First-principles data

When ordered PbS0.125Se0.5Te0.375 in P3m1 is calculated with PET-OMat-S (machine-learned potential), the formation energy is -0.41 eV atom⁻¹.
When TiGeSi in C2/c is calculated with r²SCAN, the cell volume per atom is 14.9 Å^3/atom.
We ran GGA-PBEsol on Eu6AgIn in P-6m2 (remark: doubtful) and found that its near-Fermi-level density of states (DOS, window half-width ≈ 0.2 eV) is 1.353 states/eV per atom and its spin polarization near the Fermi level is 38.76 %.
We ran GGA-PBEsol on ordered PbHf0.5Ti0.5O3 in Fm-3m (under uniaxial strain of -1.2% in the [110] direction) and found that its cell volume per atom is 13.0 Å^3/atom.
When NaCrO2 in C2/m (+3% uniaxial strain along [001]) is calculated with revPBE, the maximum spin magnetic moment on a single atom is 2.334 μB.
When GaBN2 in P3m1 is calculated with GGA-PBEsol (remark: without LO-TO splitting), the ω_max(Γ) is 1050 1/cm.
We ran GGA-PBEsol on SrMnCoAs2 in I-4m2 and found that its theoretical band gap is 0.00 eV.
When ordered Ge0.5Si0.5O2 in Cmmm (biaxially strained by +3% in the (001) plane) is calculated with HSE06@PBE, the theoretical minimum direct energy gap is 4.675 eV.
When Ni3Cu3Sn2 in R3m is calculated with PW91, the near-Fermi-level density of states (DOS, window half-width ≈ 0.2 eV) is 0.447 states/eV per atom.
When cubic sodium tetraselenoantimonate is calculated with DFT-LDA, the lowest optical phonon frequency at Γ (imaginary shown as negative) is 59.27 1/cm.
When ordered SnSi1.5Ge0.5C2 in Cm is calculated with DFT-LDA, the near-Fermi-level density of states (DOS, window half-width ≈ 0.2 eV) is 0.107 states/eV per atom.
We ran r²SCAN on CrMoN2 in P-3m1 (remark: doubtful) and found that its near-Fermi-level density of states (DOS, window half-width ≈ 0.4 eV) is 0.395 states/eV per atom, its spin polarization near the Fermi level is 17.22 % and its maximum spin magnetic moment on a single atom is 2.252 μB.
When ordered Zn0.25Cd0.75Te in P-43m is calculated with HSE03, the theoretical band gap is 1.72 eV.
We ran GGA-PBE on C54-titanium disilicide (under uniaxial strain of -1% in the [001] direction) and found that its cell volume per atom is 14.1 Å^3/atom. In experiments on unstrained TiSi2 (Fddd), the volume is 14.14 Å³/atom (diffraction).
When rock-salt TiN in Fm-3m (+1.5% uniaxial strain along [110], other dimensions held) is calculated with r²SCAN, the near-Fermi-level density of states (DOS, window half-width ≈ 0.2 eV) is 0.404 states/eV per atom and the Fermi velocity averaged over the Fermi surface is 7.337 10⁵ m/s.
When Ta2VC3 in Immm (-1.2% biaxial strain in the (001) plane) is calculated with DFT-LDA, the near-Fermi-level density of states (DOS, window half-width ≈ 0.2 eV) is 0.428 states/eV per atom.
When TaNbO4 in Cmmm is calculated with SevenNet-l3i5 (machine-learned potential), the B0 is 221 GPa.
When ordered Sn0.5Si0.5O2 in P21 (under uniaxial strain of +3.6% in the [100] direction) is calculated with r²SCAN, the longest center-to-vertex distance in the Si coordination polyhedron is 1.634 Å and the mean strain normal to the load axis is -0.472 %.
When VSi in Cmmm is calculated with GGA-PBE, the cell volume per atom is 13.0 Å^3/atom.
When wurtzite indium mononitride (biaxially strained by -2.25% in the (0001) plane) is calculated with PBE0, the theoretical minimum direct energy gap is 1.410 eV. Experiment gives unstrained InN (wurtzite, P63mc) a band gap of 0.7 eV (298 K, approximate).
We ran GGA-PBEsol on a 2D sheet of NbW2S5Se and found that its theoretical band gap is 0.00 eV.
When ordered Ta0.6Nb0.4C in Cm is calculated with MACE-MPA-0 (machine-learned potential), the lowest optical phonon frequency at Γ (imaginary shown as negative) is 104.4 1/cm.
We ran GFN1-xTB (tight binding) on ordered Ga0.625Al0.375As in P3m1 (38% unlike-species pairs, P3m1 ordering) and found that its E − E(P3m1 order, 25% unlike pairs) is -5.908 meV/atom.
We ran GGA-PBE on TiTa3NbC5 in Imm2 and found that its lattice parameter a is 3.155 Å, its lattice constant b is 4.444 Å, its c lattice constant is 15.76 Å, its density is 11.18 g/cm^3, its average nearest-neighbor distance is 2.213 Å and its minimum first-shell distance around Ta is 2.210 Å.
We ran GGA-PBE on Fe2RuPd2Ni3 in Pmm2 (biaxially strained by -1.5% in the (010) plane) and found that its near-Fermi-level density of states (DOS, window half-width ≈ 0.2 eV) is 1.081 states/eV per atom, its spin polarization near the Fermi level is -8.70 %, its maximum spin magnetic moment on a single atom is 3.011 μB, its total energy per atom referenced to zero strain is 5.099 meV/atom and its average in-plane normal stress (+ tensile, − compressive) is -4.141 GPa.
We ran GW (G0W0@PBE) on rutile GeO2 in P42/mnm (-0.8% uniaxial strain along [100]) and found that its theoretical minimum direct energy gap is 3.087 eV. Measurements on unstrained GeO2 (rutile, P42/mnm) find a band gap of 4.68 eV (10 K, optical absorption).
When zincblende indium monophosphide in F-43m (under uniaxial strain of +2.4% in the [001] direction) is calculated with GGA-PBEsol (remark: without LO-TO splitting), the ω_max(Γ) is 296 1/cm. As measured, unstrained InP (zinc blende, F-43m) has a highest zone-centre phonon of 305 cm⁻¹ (single crystal, 300 K, Raman scattering).
When SnCdZn2O4 in Pm is calculated with GGA-PBEsol, the average nearest-neighbor distance at the 4-coordinate Sn site is 2.360 Å.
We ran GGA-PBE on Bi2ScAlO6 in P4/mmm and found that its formation energy is -2.01 eV atom⁻¹.
We ran GGA-PBE on ordered In0.25Sc0.75N in Pmm2 (+3% biaxial strain parallel to (001), zero out-of-plane strain) and found that its effective mass of electrons is 0.36 m0.
When MoWO6 in P4/mmm (+1% biaxial strain in the (001) plane) is calculated with DFT-LDA, the lowest optical phonon frequency at Γ (imaginary shown as negative) is -677.8 1/cm.
We ran DFT-LDA on WMo3Te8 in Imm2 and found that its orientationally averaged effective hole mass (harmonic average) is 1.394 m0.